Computed values

Na6S5O (P31m) was studied in PET-OMAD-S (machine-learned potential), where its volume equals 20.7 Å³/atom.
triclinic Cs₂Cr₂V₂O₉ (#1) was studied in PBE+U, where its magnetic moment equals 0.40 μB/atom.
Within DFT (PBEsol), rhombohedral HfTa₄C₅ (#166) (+1% biaxial strain in the (0001) plane) is found to have a lattice constant a of 3.194 Å, a lattice constant c of 38.42 Å, a density of 14.12 g/cm³, a mean distance to the nearest neighbour of 2.237 Å, a shortest distance from C to its first shell of neighbours of 2.224 Å and a longest distance from C to its first shell of neighbours of 2.286 Å.
monoclinic NiIrCl₆ (#5) was studied in DFT-LDA, where its density of states within about 0.2 eV of the Fermi level equals 0.538 states/eV per atom, its spin polarisation near the Fermi level equals 94.62 % and its largest spin moment on one atom equals 0.777 μB.
Within PET-OMat-S (machine-learned potential), orthorhombic Ti₃Ru₂Al₃ (#25) is found to have a bulk modulus of 143 GPa.
monoclinic BiSbS₃ (#9) was studied in DFT (PBE), where its volume equals 29.3 Å³/atom.
Within r2SCAN meta-GGA, cubic HfFe₂C (#225) is found to have a calculated band gap of 0.00 eV.
Within DFT (PBE), rhombohedral InGaAs₂ (#160) (-4.5% biaxial strain in the (0001) plane) is found to have a volume of 24.9 Å³/atom.
Within PW91, Pb2ZrTiO6 (P4/mmm) is found to have a calculated smallest direct gap of 1.684 eV.
Within r2SCAN+D3(BJ), monoclinic CdZnGa₄O₈ (#12) is found to have an electron effective mass of 0.21 m_e.
Within MACE-MPA-0+D3(BJ) (machine-learned potential), rhombohedral InSbSe₃ (#160) (+1.5% biaxial strain in the (0001) plane, other dimensions held) is found to have a lowest optical phonon at the zone centre (negative if imaginary) of 37.01 cm⁻¹.
Within DFT (PBEsol), hexagonal GdAgGe (#189) (+0.8% biaxial strain in the (0001) plane) is found to have a lattice constant a of 7.140 Å, a lattice constant c of 4.181 Å, a density of 9.115 g/cm³, a mean distance to the nearest neighbour of 2.811 Å, a shortest distance from Ag to its first shell of neighbours of 2.728 Å and a longest distance from Ag to its first shell of neighbours of 3.328 Å. In experiments on unstrained GdAgGe (P-62m), a = 7.154, c = 4.237 Å (single crystal, single-crystal X-ray diffraction).
Within DFT-LDA, trigonal CdZnTe₂ (#156) (-1.5% biaxial strain in the (0001) plane) is found to have a lowest optical phonon at the zone centre (negative if imaginary) of 32.97 cm⁻¹.
Within DFT (PBEsol), cubic HfFeSe (#216) is found to have a lattice constant a of 5.738 Å, a density of 11.02 g/cm³, a mean distance to the nearest neighbour of 2.485 Å, a shortest distance from Se to its first shell of neighbours of 2.485 Å and a longest distance from Se to its first shell of neighbours of 2.485 Å.
Within DFT (PBEsol), TaVS5 (I4mm) (at 2 GPa) is found to have a change in volume of -3.547 %.
trigonal InGaN₂ (#156) was studied in DFT (PBEsol), where its volume equals 13.4 Å³/atom.
Within DFT (PBE), a two-dimensional structure of ZrSn₃S₇Se is found to have a mean in-plane Young's modulus of the sheet of 55.55 N/m.
CuPt-ordered GaAlAs2 (R3m) (+1% biaxial strain in the (0001) plane) was studied in DFT (PBE), where its strain normal to the (0001) plane equals -0.440 %.
rhombohedral Cs₂ZnSeSO₆ (#166) was studied in MACE-MPA-0 (machine-learned potential), where its volume equals 18.3 Å³/atom.
Within DFT (PBE), Cd4Sn2S4TeSe (Amm2) is found to have a volume of 24.5 Å³/atom.
Within DFT (PBE), rhombohedral Ba₂LaTaO₆ (#148) (+2% biaxial strain in the (0001) plane) is found to have a volume of 16.9 Å³/atom.
SnSiO4 (Cmmm) (-1% biaxial strain in the (010) plane) was studied in DFT (PBEsol), where its lowest optical phonon at the zone centre (negative if imaginary) equals 114.3 cm⁻¹.
Within r2SCAN meta-GGA, orthorhombic Si₅C₄Ge (#44) (-3% uniaxial strain along [010], other dimensions held) (remark: doubtful) is found to have an energy relative to the unstrained cell of 13.88 meV/atom.
orthorhombic RhCu₅Al₆ (#47) was studied in rev-vdW-DF2 (remark: doubtful), where its density of states within about 0.4 eV of the Fermi level equals 0.233 states/eV per atom.
In3GaSe3S (P3m1) was studied in GW (G0W0 from PBE), where its calculated smallest direct gap equals 1.021 eV.
Within r2SCAN meta-GGA, tetragonal FeGa₂Se₄ (#121) is found to have a magnetic moment of 0.00 μB/atom.
Within DFT-LDA, cubic MnCo₃ (#221) is found to have a volume of 9.8 Å³/atom.
Within AM05, orthorhombic PtNiSi₂ (#31) (+1% uniaxial strain along [010]) is found to have a calculated band gap of 0.00 eV.
rhombohedral BiSb₃Se₂Te₄ (#160) (+2% biaxial strain in the (0001) plane) was studied in PBE+D3(BJ), where its strain normal to the (0001) plane equals -2.216 %.
Within PET-OMat-S (machine-learned potential), cubic LiMgNdHg (#216) (remark: not the ground state) is found to have a formation energy of -0.25 eV/atom.
Within PET-OMat-S (machine-learned potential), L10 FePt is found to have a volume of 14.0 Å³/atom. Experimentally, FePt (P4/mmm) has a volume of 13.70 Å³/atom (diffraction).
cubic WSe₃ (#221) was studied in DFT-LDA, where its density of states within about 0.2 eV of the Fermi level equals 0.697 states/eV per atom and its mean Fermi velocity equals 5.942 10⁵ m/s.